At the GGA-PBEsol level, Zr₃SiSe (Cmcm, orthorhombic) (+1.6% isotropic strain within the (001) plane) shows a volume of 20 Å³/atom. According to PET-OMat-S (machine-learned potential), Sr₃BSbO₃ (P6₃/mmc, hexagonal) has a volume of 22 Å³/atom. According to r²SCAN+D4, KNa2H3 (Immm) has a volume of 17 Å³/atom. At the OFR2 level, CuZr₂As₄ (P4̄m2, tetragonal) shows a volume of 18 Å³/atom. At the N12 level, PbSn₂Cu₃ (R32, rhombohedral) shows a volume of 19 Å³/atom. At the PET-OMat-S (machine-learned potential) level, Al₂GaBN₄ (I4̄, tetragonal) (at p = 3 GPa) shows a volume of 9 Å³/atom. At the EAM (force field) level, TiPt4Al (Cmmm) (+1% biaxial strain in the (001) plane) (remark: doubtful: it relaxed to a cell whose proportions differ from the given one's by over 8%) shows a volume of 16 Å³/atom. At the HSEsol level, Cd3HgZn2Te6 (Cm) shows a volume of 32 Å³/atom. In the lab, PbCl4 (C2/c) at ambient pressure shows a volume of 30.40 Å³/atom (150 K, diffraction). At the rVV10 level, PbCl₄ (C2/c, monoclinic) (at p = 4.5 GPa) shows a volume of 24 Å³/atom. At the r²SCAN+rVV10 level, Al₅Co₂Ru₃ (P2/m, monoclinic) shows a volume of 12 Å³/atom. According to LDA, SnGa₂MgN₄ (I4̄2m, tetragonal) has a volume of 12 Å³/atom. According to GGA-PBEsol, Pd₂PtHf (P4/mmm, tetragonal) has a volume of 16 Å³/atom.